DFT results

According to revTPSS, SnTi2S6 (space group C2/m) (remark: doubtful) has a directionally averaged hole effective mass (harmonic mean) of 0.501 m₀. According to mBJ, monoclinic Al2Si2O7 (space group C2/m, monoclinic) has an average electron effective mass of 0.47 m₀. According to DFT (PBEsol), tetragonal Co2AuCu (space group P4/mmm, tetragonal) has a bulk modulus of 196 GPa. In experiments on WSi2 (I4/mmm), the highest zone-centre phonon is 450 cm⁻¹ (film, Raman scattering). According to PET-MAD-S 1.6 (machine-learned potential), hexagonal WSi2 (space group P6222) (-0.8% uniaxial strain along [11-20]) (remark: without LO-TO splitting) has a maximum zone-center phonon frequency (no LO-TO splitting) of 431 1/cm. According to r2SCAN+SOC, tetragonal Zr4Cd (space group I4/mmm, tetragonal) has a D(E) averaged from about 0.2 eV below to about 0.2 eV above EF of 0.937 states/eV per atom. According to r2SCAN meta-GGA, orthorhombic Al4NP3 (space group Amm2, orthorhombic) has an atomic volume of 17.5 A^3/atom. According to DFT-LDA, rhombohedral Sc2Ti3Ir (space group R-3m, rhombohedral) has a D(E) averaged from about 0.2 eV below to about 0.2 eV above EF of 2.305 states/eV per atom, a degree of spin polarisation around EF of 2.07 % and a largest single-site spin moment (m_max) of 0.153 Bohr magnetons. At the DFT (PBEsol) level, orthorhombic SnPbGeSi (space group I212121, orthorhombic) shows an atomic volume of 28.7 A^3/atom.